[rSCAN] zinc-blende aluminium phosphide (space group F-43m), Te substituting for P, 1 of 16 replaced: computed largest gap near EF = 1.606 eV, computed electronic gap between occupied and empty levels = 0.000 eV [experimental value: undoped AlP (F-43m): band gap = 2.45 eV (300 K, indirect absorption edge)]
[PBE] ScCu2InO4 (space group P-3m1): computed largest gap near EF = 0.658 eV, computed electronic gap between occupied and empty levels = 0.658 eV
[HSEsol] ilmenite-type MnNiO3 (space group R-3), neutral O interstitial, 40-atom cell: computed largest gap near EF = 2.845 eV, computed electronic gap between occupied and empty levels = 2.845 eV, net spin magnetization integrated over the cell = 8 μB, maximum site-projected spin moment = 2.571 μB [experimental value: MnNiO3 (rhombohedral, R-3): band gap = 2.2 eV (nanostructure, UV-visible absorption)]
[revPBE] MgHg4S5 (space group Cm), Sb substituting for Hg (site 1 of 4), 1 of 12 replaced: computed largest gap near EF = 0.280 eV, computed electronic gap between occupied and empty levels = 0.000 eV